Calculated properties

formula & space group & system & method & remark & result & lab value \\
\hline
Sr4Ti3O10 & I4/mmm & +1% biaxial strain in the (001) plane, other dimensions held & HSE06 & - & calculated band gap 3.27 eV & Sr4Ti3O10 (I4/mmm): band gap = 3.39 eV (film, 49.3 nm, in the basal plane, ellipsometry and reflectivity) \\
monoclinic ordered In$_{0.5}$Ga$_{0.5}$P & #8 & - & r²SCAN & - & density 4.466 g/cm³; mean distance to the nearest neighbour 2.414 Å; lattice constant a 14.87 Å; lattice constant b 3.997 Å; lattice constant c 6.956 Å; β of the conventional cell 117.5 ° & - \\
monoclinic MoTlOCl$_4$ & #5 & +1.5% biaxial (100) strain at constant perpendicular cell length & r²SCAN+rVV10 & - & lowest optical phonon at the zone centre (negative if imaginary) 30.68 cm⁻¹ & - \\
LaCuZn2Ge & Fmm2 & - & HSE06 & - & density of states within about 0.4 eV of the Fermi level 0.327 states/eV per atom & - \\
tetragonal WTaNbRu$_3$ & #99 & - & MACE-MPA-0 (machine-learned potential) & - & energy of formation -0.13 eV per atom & - \\
tetragonal YGaAl$_2$N$_4$ & #111 & - & HSE06 & - & calculated smallest direct gap 3.853 eV & - \\
trigonal NaLiMgSe$_2$ & #156 & - & PET-OMat-S (machine-learned potential) & - & energy of formation -1.23 eV per atom & - \\
orthorhombic V$_3$Cr & #71 & - & MACE-MPA-0 (machine-learned potential) & - & lowest optical phonon at the zone centre (negative if imaginary) 213.5 cm⁻¹ & - \\
monoclinic Cu$_2$ZnIn$_2$Se$_4$S & #8 & - & GGA-PBEsol & - & shear modulus (Hill average) 24.41 GPa; Young's modulus (Hill average) 65.10 GPa; highest zone-centre vibration of the computed cell 312.7 cm⁻¹; energy of mixing from Cu2ZnIn2S5 and Cu2ZnIn2Se5 in the Cm structure 0.770 meV/atom; Poisson's ratio (Hill average) 0.333; longitudinal speed of sound in a polycrystal 4.192 km/s & - \\
C54 TiGe2 & Fddd & -1% biaxial strain in the (001) plane & GGA-PBEsol & - & volume 15.3 Å³ per atom & unstrained TiGe2 (Fddd): volume = 15.97 Å³/atom (diffraction) \\
tetragonal LaBiAl$_2$O$_6$ & #107 & - & GGA-PBEsol & doubtful & hole mass (harmonic mean over directions) 1.107 m_e & - \\
orthorhombic TiMoZnAl & #47 & same cell size and shape as TiMoAuAl & r²SCAN & - & density of states within about 0.2 eV of the Fermi level 0.477 states/eV per atom; mean Fermi velocity 4.363 10⁵ m/s; Drude plasma energy (mean over directions) 4.394 eV; resistivity times mean free path, ρλ (mean over directions) 13.74 10⁻¹⁶ Ω m² & - \\